{"compound": "LaScTa2O8", "space_group": "Cm", "system": "+0.75% uniaxial strain along [001]", "method": "DFT-PBEsol", "computed min. direct gap [eV]": 3.690}
{"compound": "Sn3N4", "space_group": "I-43d", "system": "at 20 GPa", "method": "DFT-PBEsol", "atomic volume [Å³ per atom]": 11.2}
{"compound": "CrFe3Ge8", "space_group": "C222", "method": "DFT (LDA)", "DOS within ~0.4 eV of E_F [states/eV per atom]": 0.654, "spin polarisation in the vicinity of the Fermi level [%]": -9.25, "largest local magnetic moment (spin contribution) [Bohr magnetons]": 1.145}
{"compound": "cobalt iodide (CoI2)", "space_group": "P4/mmm, tetragonal", "method": "DFT (LDA)", "remark": "not the ground state", "magnetic moment per atom [μB/atom]": 0.75}
{"compound": "MgZnGe2O6", "space_group": "R3, rhombohedral", "system": "-2.4% uniaxial strain along [11-20], other dimensions held", "method": "SevenNet-l3i5 (machine-learned potential)", "strain energy per atom [meV atom⁻¹]": 6.027, "uniaxial stress (+ tensile, − compressive) [GPa]": -7.990}
{"compound": "BaSrRu2O6", "space_group": "Imm2, orthorhombic", "system": "+3% uniaxial strain along [010]", "method": "SevenNet-0 (machine-learned potential)", "strain energy per atom [meV atom⁻¹]": 3.929, "uniaxial stress (+ tensile, − compressive) [GPa]": 3.130}
{"compound": "LiCrS2", "space_group": "P-3m1", "system": "on the lattice of LiTiS2", "method": "DFT (r2SCAN)", "largest local magnetic moment (spin contribution) [Bohr magnetons]": 2.977, "expt.": "unstrained LiCrS2 (P-3m1): ordered moment 2.26 μB (for Cr, powder neutron diffraction)"}
{"compound": "PbBi", "space_group": "P4/mmm, tetragonal", "method": "DFT-PBEsol", "atomic volume [Å³ per atom]": 30.4}
{"compound": "TiVC2", "space_group": "Pmmm, orthorhombic", "method": "DFT (LDA)", "DOS within ~0.2 eV of E_F [states/eV per atom]": 0.552, "average Fermi velocity [10⁵ m/s]": 4.156}
{"compound": "ordered Sn0.75Si0.25", "space_group": "P3m1, trigonal", "system": "-2.25% uniaxial strain along [0001], other dimensions held", "method": "DFT-PBEsol", "nearest-neighbor distance averaged over all atoms [angstrom]": 2.637, "minimum first-shell distance around Si [angstrom]": 2.576, "longest Si bond length in the first coordination shell [angstrom]": 2.652}
{"compound": "zinc-blende HfC", "space_group": "F-43m", "method": "DFT-PBE", "Poisson's ratio (Hill)": 0.420, "expt.": "HfC (Fm-3m): Poisson's ratio 0.18 (298 K)"}
{"compound": "GeSi2N4", "space_group": "Pm, monoclinic", "method": "DFT-PBE", "atomic volume [Å³ per atom]": 11.3}
{"compound": "KNaMg2As2", "space_group": "P4mm, tetragonal", "system": "+3% biaxial strain in the (100) plane", "method": "DFT (LDA)", "electron effective mass [m0]": 0.10}
{"compound": "CdNiF4", "space_group": "P4/mmm", "method": "DFT (LDA)", "remark": "not the ground state", "largest local magnetic moment (spin contribution) [Bohr magnetons]": 1.616}
{"compound": "ordered Hf0.25Zr0.75O2", "space_group": "Pm, monoclinic", "method": "DFT-PBEsol", "atomic volume [Å³ per atom]": 11.7}
{"compound": "BaHgSe2", "space_group": "R-3m, rhombohedral", "method": "DFT-PBE", "elastic stiffness coefficient c13 [GPa]": 18.77, "elastic stiffness coefficient c33 [GPa]": 51.75, "elastic stiffness coefficient c44 [GPa]": 1.73}
{"compound": "ZrO2", "space_group": "P42/nmc", "method": "DFT-PBEsol", "static relative permittivity": 50.0, "expt.": "static permittivity 26 (tetragonal, ceramic, 298 K, at 100 kHz)"}
{"compound": "Ga3Al3P4As2", "space_group": "Pmm2, orthorhombic", "system": "+2% uniaxial strain along [010]", "method": "DFT-PBEsol", "atomic volume [Å³ per atom]": 21.6}
{"compound": "Zr3Mo2N5", "space_group": "R-3m, rhombohedral", "system": "-1.5% biaxial strain in the (0001) plane", "method": "DFT-PBEsol", "lattice constant a [angstrom]": 3.120, "unit-cell parameter c [angstrom]": 38.48, "density ρ [g/cc]": 8.224, "nearest-neighbor distance averaged over all atoms [angstrom]": 2.202, "minimum first-shell distance around Mo [angstrom]": 2.180, "longest Mo bond length in the first coordination shell [angstrom]": 2.183}
{"compound": "Mg2GeSiN4", "space_group": "Pc, monoclinic", "method": "DFT (r2SCAN)", "static relative permittivity": 8.5}
{"compound": "BeBrCl", "space_group": "Ima2, orthorhombic", "system": "+2% uniaxial strain along [001], other dimensions held", "method": "r2SCAN+D3(BJ)", "remark": "doubtful", "directional harmonic mean hole mass ⟨1/m_h*⟩⁻¹ [m0]": 3.294}
{"compound": "ordered In0.5Ga0.5Se", "system": "free-standing 2D crystal", "method": "revTPSS", "remark": "doubtful", "CBM depth below vacuum [eV]": 4.34}
{"compound": "RuCuHg2", "space_group": "P4/mmm, tetragonal", "method": "DFT-PBE", "magnetic moment per atom [μB/atom]": 0.27}
{"compound": "cubic calcium fluoride", "system": "+2% biaxial strain in the (001) plane, other dimensions held", "method": "WC", "computed bandgap [eV]": 7.01, "expt.": "unstrained CaF2 (fluorite, Fm-3m): band gap 12.2 eV (low temperature)"}
{"compound": "RuNiGe4", "space_group": "R-3m, rhombohedral", "method": "DFT (LDA)", "remark": "doubtful: it includes the strain energy of another functional's geometry", "formation energy per atom [eV/atom]": -0.16}
{"compound": "orthorhombic lutetium chromite", "method": "DFT-PBE", "remark": "not the ground state", "density ρ [g/cc]": 8.396, "nearest-neighbor distance averaged over all atoms [angstrom]": 2.037, "lattice constant a [angstrom]": 5.547, "lattice parameter b [angstrom]": 7.540, "unit-cell parameter c [angstrom]": 5.200, "average nearest-neighbor distance at the 8-coordinate Lu site [angstrom]": 2.393, "expt.": "a = 5.502, b = 7.481, c = 5.179 Å (orthorhombic perovskite (GdFeO3 type), 295 K, Pnma setting, neutron powder diffraction, on the paper's own axes)"}
{"compound": "Cd8SSe7", "space_group": "Pm", "system": "+1.5% shear strain between [100] and [010]", "method": "DFT (LDA)", "directional harmonic mean hole mass ⟨1/m_h*⟩⁻¹ [m0]": 0.173, "strain energy per atom [meV atom⁻¹]": 0.281, "stress in shear [GPa]": 0.219}
{"compound": "LaP3O8", "space_group": "Cm, monoclinic", "method": "MACE-MPA-0 (machine-learned potential)", "formation energy per atom [eV/atom]": -2.29}
{"compound": "matlockite-type yttrium oxychloride", "system": "+3% biaxial strain in the (110) plane", "method": "HSE06@PBE", "computed bandgap [eV]": 6.50}
{"compound": "Co3PdB2", "space_group": "Fmm2, orthorhombic", "method": "WC", "DOS within ~0.2 eV of E_F [states/eV per atom]": 1.148, "spin polarisation in the vicinity of the Fermi level [%]": -55.27, "largest local magnetic moment (spin contribution) [Bohr magnetons]": 0.908}
{"compound": "Ti3Ta3C4Si2", "space_group": "P3m1", "system": "+1.6% biaxial strain in the (0001) plane", "method": "DFT (r2SCAN)", "atomic volume [Å³ per atom]": 12.7}
{"compound": "AsTaO4", "space_group": "Cmmm, orthorhombic", "system": "started as P-1", "method": "MACE-MPA-0+D3(BJ) (machine-learned potential)", "atomic volume [Å³ per atom]": 12.3}